Computed values

r2SCAN predicts that SrSnSSe in Pmm2 has a volume per atom of 29 Å^3/atom.
PBEsol+D3 predicts that AlZnB4 in Immm, #71 has a ΔEf of 0.1 eV/atom.
rev-vdW-DF2 predicts that Tl2ZnSiP4 in I-42m, #121 has a volume per atom of 23 Å^3/atom.
r2SCAN gives half-Heusler IrZrSb a lowest ω_opt(Γ) (< 0 if imaginary) of 170.0 cm-1.
HSE06 predicts that Mo7W in Cmmm, #65 has a ΔEf of 0.0 eV/atom.
HSE06 gives Ag5In in P-62m a lowest ω_opt(Γ) (< 0 if imaginary) of 65.06 cm-1.
HSE06 predicts that Mn3AgN in P-4m2 has a net magnetic moment μ of 0.0 μB per atom.
Measurements on Lu2O2Se (P-3m1) find a = 3.741 Å (single crystal, 100 K, single-crystal X-ray diffraction). r2SCAN predicts that Lu2O2Se in P-3m1, #164 has a unit cell dimension a of 3.742 Å, a length of lattice vector c of 6.681 Å, a crystallographic density Dx of 9.448 g/cm³ and a mean nearest-neighbor separation of 2.366 Å.
TM predicts that NiRu in R-3m, #166 has a volume per atom of 12 Å^3/atom.
PBEsol gives Cd2RbCsAs2 in P4mm, #99 (remark: doubtful: two programs disagree under PBEsol) a lattice thermal conductivity in the c direction at 300 K of 0.587 W/m-K.
r2SCAN+rVV10 predicts that Ti3Te5Se in P31m, #157 has a ΔEf of -0.9 eV/atom.
As measured, MgCaSi (Pnma) has a band gap of 0.26 eV (photoemission). r2SCAN gives MgCaSi in Pnma, #62 a calculated Eg of 0.2 eV.